Within GGA-PBEsol, CdSnAsSb (Cc, no. 9) (under uniaxial strain of +1% in the [001] direction) is found to have a strain energy of 0.517 meV atom⁻¹ and a uniaxial stress (tension positive) of 0.575 GPa. Within GGA-PBEsol, Ga2Se3 (P61, no. 169) (+1% (10-10) biaxial strain) is found to have a hole effective mass (harmonic mean over directions) of 0.430 mₑ, a strain energy of 0.974 meV atom⁻¹ and an average in-plane stress (σxx + σyy)/2 (tensile > 0) of 0.777 GPa. Mg4BC (P-3m1, no. 164) (ordered, space group P-3m1, 100% unlike pairs) was studied in TM, where its enthalpy of formation equals 0.1 eV/atom. BaAg2CuF8 (I-4) (at 10 GPa) was studied in GGA-PBEsol, where its average DOS within approximately ±0.4 eV of the Fermi level equals 0.286 states/eV per atom, its spin polarisation in the vicinity of the Fermi level equals 27.71 % and its highest spin moment of any atom equals 0.514 μ_B. Within HSE, Li7TaO6 (R3, no. 146) (shear strain of +4.5% between the [11-20] and [1-100] directions) is found to have a computed lowest direct bandgap of 6.335 eV, a hole effective mass (harmonic mean over directions) of 1.161 mₑ, a strain energy of 3.195 meV atom⁻¹ and a shear stress σs of 2.446 GPa. Within PET-OMAD-S (machine-learned potential), ordered In0.6Sc0.4N (C2/m, no. 12) (under uniaxial strain of +2% in the [001] direction) is found to have a mean atomic volume of 12 Å3/atom. Within r²SCAN, ZrV2N (Cmmm, no. 65) is found to have a mean atomic volume of 13 Å3/atom. Within GGA-PBEsol, AmI2 (P21/c, no. 14) (remark: doubtful) is found to have a mean atomic volume of 37 Å3/atom. In experiments on AmI2 (P21/c), the volume is 41.68 Å³/atom (diffraction). Within PET-OMat-S+D3(BJ) (machine-learned potential), ZrTeHI (R3m, no. 160) is found to have an elastic constant C44 of 15.38 GPa and a Poisson's ratio (Voigt–Reuss–Hill average) of 0.241. Within r²SCAN, Sc2RuPd (Fm-3m, no. 225) is found to have an average DOS within approximately ±0.2 eV of the Fermi level of 0.332 states/eV per atom, a mean carrier speed at the Fermi energy of 5.073 10⁵ m/s, a polycrystalline shear modulus in the Voigt-Reuss-Hill approximation of 56.12 GPa, a Young's modulus (Voigt–Reuss–Hill average) of 148.6 GPa, an elastic constant C11 of 215.8 GPa and an elastic constant C12 of 102.7 GPa. Within GGA-PBEsol, Pb2MgS3 (Amm2) is found to have an electron effective mass m* of 0.21 mₑ. Within LDA (VWN), β-Zn2V2O7 (C2/m, no. 12) (remark: doubtful) is found to have an electron effective mass m* of 1.27 mₑ. LaCoGeN (P4/nmm, no. 129) was studied in MACE-MPA-0 (machine-learned potential), where its B0 equals 116 GPa. Within DFT-LDA, ScFeO3 (R-3c, no. 167) is found to have a net magnetic moment μ of 0.7 μ_B/atom. Within GGA-PBEsol, MnFe3Pd (I4mm) is found to have a ρ of 8.935 g/cm³, an average nearest-neighbor distance of 2.476 Å, a cell length a of 2.847 Å, a unit-cell parameter c of 15.09 Å and a mean bond length between the Pd site and its 14 nearest neighbours of 2.751 Å. Within GGA-PBEsol, RbCNS (Pbcm, no. 57) (lattice parameters set to KCNS values) (remark: doubtful) is found to have a hole effective mass (harmonic mean over directions) of 1.496 mₑ.